crystal & space group & system & expt. & method & remark & result \\
\hline
zinc-blende AlAs & F-43m & - & volume = 22.67 Å³/atom (diffraction) & GFN1-xTB (tight binding) & - & cell volume per atom 21.7 Å3/atom \\
Ba$_{3}$MgNb$_{2}$O$_{9}$ (barium magnesium niobium oxide) & P-3m1 & neutral missing O atom (next to 1 Mg and 1 Nb), supercell of 30 atoms & - & DFT (LDA) & doubtful & total spin moment m$_{s}$ of the cell 0.429 μ_B; largest local spin magnetic moment μ$_{spin}$ 0.151 μ_B \\
ordered Cd$_{0.25}$Zn$_{0.75}$O & Pm & - & Cd0.25Zn0.75O (alloy, P63mc): band gap = 2.46 eV (film, near-band-edge luminescence) & HSE06@PBE & - & calculated largest gap near E$_{F}$ 1.937 eV; calculated energy separation between the highest filled and lowest empty states 1.937 eV \\
TaMoSe$_{4}$ & Cm & sheet, 5-layer slab & - & DFT (LDA) & - & mean density of states in a window of roughly ±0.2 eV centred on E$_{F}$ 0.603 states/eV per atom \\